Pb4 S3 Se2 Sn1 (I4mm), ε_[100] = +1%, uniaxial by PBEsol (remark: doubtful: the gap is so narrow that the bands may be crossed or inverted) => calculated smallest direct gap 0.147 eV
O3 Ru1 Sr1 (I4/mcm), ε<sub>biax</sub> = +2.25% in the (001) plane, all other strains zero by PW91 => net spin moment 0.33 Bohr magnetons per atom; vs experiment: unstrained O3 Ru1 Sr1 (orthorhombic distorted perovskite (GdFeO3 type), Pnma): saturation moment per atom = 0.28 μB (high-field magnetization)
ordered Na<sub>0.5</sub>Li<sub>0.5</sub>CuSe (P4mm) by PBEsol => atomic volume 17.3 Å³/atom
Al2 Co2 Cu1 (R-3m), (0001) in-plane biaxial strain of -2.4% by EAM (force field) => ΔE vs. the undeformed cell 8.275 meV/atom, avg. in-plane stress (+ = tension) -4.463 GPa
Ag5 Ba2 La1 S6 (C2/m), (001) in-plane biaxial strain of +1.2% by PBEsol => calculated energy band gap 1.27 eV
ordered Cd<sub>0.25</sub>Zn<sub>0.75</sub>S (P3m1) by HSE06@PBE => calculated smallest direct gap 2.543 eV; vs experiment: Cd0.25Zn0.75S (alloy, P63mc): band gap = 3.2 eV (film, optical absorption)
Ag2 Co1 Pb1 (Fm-3m) by PBE (remark: not the ground state) => net spin moment 0.38 Bohr magnetons per atom
GaTe, sheet by PBE+D3 => ionization potential (IP) 5.30 eV
Lu1 O14 Sc5 Ta2 (C2), (001) in-plane biaxial strain of +2.4% by PBEsol => maximum first-shell O–neighbour separation r<sub>max</sub> 2.312 angstrom, strain perpendicular to the (001) plane -1.657 %
Bi2 Ca1 Mg2 (P-3m1), ε<sub>biax</sub> = +1% in the (0001) plane, all other strains zero by PBE+D3(BJ) (remark: without LO-TO splitting) => maximum zone-center phonon frequency (no LO-TO splitting) 236 cm-1
Ca2 Pb1 Sn5 (Pmmm), under +4.5% shear between [100] and [001] by PBE => DOS near E<sub>F</sub> (about ±0.2 eV) 0.360 states/eV per atom
CaTaO3 (Pm-3m) by PBEsol => E<sub>form</sub> -2.88 eV/atom
CaPbZr2O6 (P4/mmm) by PBEsol (remark: doubtful) => conduction-band effective mass 0.69 m_0
Ga2NP (R3m), on the lattice of Al2NP by PBE => nearest-neighbor distance averaged over all atoms 2.058 angstrom, d<sub>avg</sub> (Ga site to first-shell neighbours) 2.051 angstrom
cubic GeTe (Fm-3m) by PBEsol => incompressibility 57 GPa; vs experiment: GeTe (R3m): bulk modulus = 35 GPa (synchrotron powder XRD in a diamond anvil cell)
ordered LiTa<sub>0.5</sub>Nb<sub>0.5</sub>O<sub>3</sub> (R3), (0001) in-plane biaxial strain of -1.2% by PBE => ΔE vs. the undeformed cell 2.200 meV/atom, avg. in-plane stress (+ = tension) -2.653 GPa